DFT results

At the DFT (PBEsol) level, Co2PdNi2 (C2/m) shows a minimum optical phonon frequency ω<sub>min</sub> at the Γ point (imaginary modes negative) of 174.8 cm^-1.

When AgInO2 (R-3m) is measured, the volume is 14.63 Å³/atom (diffraction). According to SOGGA, 3R-silver indium oxide has a cell volume per atom of 14.6 Å^3/atom.

According to DFT-LDA, Nb4Al3 (P6/mmm) has a cell volume per atom of 16.1 Å^3/atom.

According to PET-OMAD-S (machine-learned potential), ScAl<sub>5</sub>N<sub>6</sub> (P31m) has a cell volume per atom of 11.0 Å^3/atom.

At the r2SCAN meta-GGA level, RuAl<sub>7</sub> (Cmmm) shows a Θ<sub>D</sub> (elastic) of 460.5 K.

At the DFT (PBEsol) level, FePtNi (I4mm) (remark: without LO-TO splitting) shows a highest Γ-point phonon frequency of 285 cm^-1.

At the vdW-DF3-opt2 level, CsNaLiTaS<sub>4</sub> (I-4) shows a cell volume per atom of 27.1 Å^3/atom.

At the r²SCAN+rVV10 level, YAuZnIn (F-43m) (on the lattice of ScAuZnIn) shows a DOS near E<sub>F</sub> (about ±0.2 eV) of 0.257 states/eV per atom and an average Fermi velocity of 10.33 10⁵ m/s.

In the lab, CsSbS2 (P21/c) shows a volume of 32.64 Å³/atom (diffraction). According to MACE-MPA-0 (machine-learned potential), CsSbS2 (R-3m) has a cell volume per atom of 30.4 Å^3/atom.

At the r2SCAN meta-GGA level, Y2AsO2 (I4/mmm) shows an elastic stiffness constant C<sub>33</sub> of 145.0 GPa, an elastic stiffness constant C<sub>44</sub> of 11.15 GPa, a VRH Poisson's ratio of 0.337, a longitudinal wave velocity of the polycrystalline aggregate of 4.868 km/s, a transverse acoustic velocity v<sub>T</sub> in polycrystalline form of 2.413 km/s and a Θ<sub>D</sub> (elastic) of 306.6 K.

At the HSE06 hybrid DFT level, cesium hexafluoroaurate (CsAuF<sub>6</sub>) (R-3m) (+0.5% biaxial strain in the (0001) plane) shows a calculated smallest valence-to-conduction band gap at the same k-point of 4.759 eV.

According to r²SCAN+SOC, Rb<sub>6</sub>Au<sub>4</sub>BrCl (I4/mmm) has a reciprocal of the direction-averaged inverse hole effective mass of 0.326 m_e.

At the PET-OMat-S (machine-learned potential) level, Li<sub>7</sub>O<sub>2</sub>I<sub>3</sub> (I4/mmm) shows a minimum optical phonon frequency ω<sub>min</sub> at the Γ point (imaginary modes negative) of 41.37 cm^-1, a Tr(κ<sub>L</sub>)/3 at 300 K of 1.384 W/m·K, a basal-plane (⊥ c) lattice thermal conductivity at T = 300 K of 1.927 W/m·K, a lattice thermal conductivity κ<sub>L</sub> along c at 300 K of 0.298 W/m·K and a directionally averaged lattice thermal conductivity at 300 K without isotope scattering of 1.388 W/m·K.

At the LDA (VWN) level, Zr<sub>8</sub>Pt<sub>2</sub>CuNi (I4/mmm) shows a DOS near E<sub>F</sub> (about ±0.4 eV) of 0.780 states/eV per atom.

At the HSE06 hybrid DFT level, Zr<sub>4</sub>GaSi (I422) shows a heat of formation of -0.70 eV atom⁻¹.

According to HSE06 hybrid DFT, In<sub>3</sub>AlAs<sub>3</sub>Sb (Pmm2) (at 0.5 GPa) (remark: without LO-TO splitting) has a highest Γ-point phonon frequency of 343 cm^-1.

According to HSE06 hybrid DFT, Cd<sub>2</sub>HgZnSTe<sub>3</sub> (Amm2) has a cell volume per atom of 31.1 Å^3/atom.

In experiments on VRh3 (Pm-3m), the volume is 13.55 Å³/atom (diffraction). According to PET-OMAD-S (machine-learned potential), VRh<sub>3</sub> (Pm-3m) has a cell volume per atom of 13.2 Å^3/atom.

According to DFT (PBEsol), B<sub>4</sub>As<sub>3</sub>P (P-43m) has a Vickers hardness (empirical model) of 20.43 GPa, a longitudinal wave velocity of the polycrystalline aggregate of 8.325 km/s, a transverse acoustic velocity v<sub>T</sub> in polycrystalline form of 5.344 km/s and a Θ<sub>D</sub> (elastic) of 741.3 K.

According to DFT (PBEsol), TaWNiCu (Pmmm) has a heat of formation of 0.07 eV atom⁻¹.

According to r2SCAN meta-GGA, LaYOs<sub>4</sub> (F-43m) has a heat of formation of -0.13 eV atom⁻¹.

Experimentally, B (β-rhombohedral, R-3m) at ambient pressure has a band gap of 1.5 eV (approximate). According to HSE06 hybrid DFT, α-rhombohedral boron (at 10 GPa) has a calculated band gap of 1.91 eV.

At the DFT (PBEsol) level, GaB3Sb2As2 (Cm) (-2% uniaxial strain along [010]) shows a cell volume per atom of 17.5 Å^3/atom.

At the r²SCAN+D3(BJ)-ATM level, ZnHOF (R3m) (started as Cm) shows a heat of formation of -1.80 eV atom⁻¹.

At the PBEsol+DMFT level, CsInRuH<sub>6</sub> (P312) shows a maximum PM-phase persistent d-shell moment of 0.000 μ_B and a largest equal-time local magnetic moment of any d shell of 1.293 μ_B.

When unstrained Au3Cu (ordered L1_2, Pm-3m) is measured, the band gap is 0 eV (metallic, no gap). According to DFT (PBEsol), L12-ordered Au<sub>3</sub>Cu (+2% biaxial strain in the (110) plane, other dimensions held) has a calculated band gap of 0.00 eV.

According to r²SCAN-L, VW<sub>2</sub>B<sub>2</sub> (P4/mbm) has a heat of formation of -0.50 eV atom⁻¹.

At the rVV10 level, ZrMoSe<sub>4</sub> (Pmmn) shows a bulk modulus K of 44 GPa.

According to DD-PBE0, CsKLi<sub>2</sub>ZrSe<sub>4</sub> (P2) has a calculated band gap of 4.16 eV.

At the HSE06 hybrid DFT level, Au<sub>5</sub>Ag (Cmmm) shows a cell volume per atom of 17.6 Å^3/atom.

According to revTPSS, CoCuAl4 (R-3m) has a DOS near E<sub>F</sub> (about ±0.2 eV) of 0.472 states/eV per atom.

According to HSEsol, MgHg5ZnTe7 (R3m) has a calculated band gap of 0.30 eV.